{"compound": "Ca2PI", "space_group": "R-3m", "method": "r2SCAN", "ε_elec from r2SCAN": 5.45}
{"compound": "tetragonal silver magnesium iodide Ag2MgI4", "space_group": "I-42m, tetragonal", "method": "DD-RSH-CAM with spin-orbit coupling", "calculated electronic band gap [eV]": 4.40}
{"compound": "rhombohedral calcium bismuth chloride Ca2BiCl", "space_group": "R-3m, rhombohedral", "system": "gap: HSE06, wavelength: 589, thickness: 500", "method": "r²SCAN+rVV10 with independent particles and HSE06's gap, at long wavelengths", "independent-particle refractive index in the long-wavelength limit": 2.67, "independent-particle birefringence Δn in the long-wavelength limit": 0.049}
{"compound": "vacancy-ordered double perovskite cesium tin(IV) chloride", "method": "HSE06", "calculated electronic band gap [eV]": 3.94, "observed": "optical gap = 4.89 eV (powder, diffuse reflectance)"}